We ran r²SCAN with spin-orbit coupling on Be1 Cd1 P4 Sn2 (I$\bar{4}$) and found that its r2SCAN+SOC band gap is 1.14 eV. When wurtz-stannite AgCd$_2$GaS$_4$ is calculated with r²SCAN with spin-orbit coupling, the r2SCAN+SOC band gap is 1.68 eV. Experimentally, it has a band gap of 2.28 eV (single crystal, 297 K, optical absorption edge). When AgCuCdSiTe4 (I-4) is calculated with r²SCAN with spin-orbit coupling, the r2SCAN+SOC band gap is 0.45 eV. We ran r²SCAN with spin-orbit coupling on ordered LaI$_{1.5}$Cl$_{1.5}$ (P$\bar{6}$) and found that its r2SCAN+SOC band gap is 2.85 eV. We ran r²SCAN with spin-orbit coupling on Br6 Li2 Ti1 (R$\bar{3}$) and found that its r2SCAN+SOC band gap is 1.58 eV.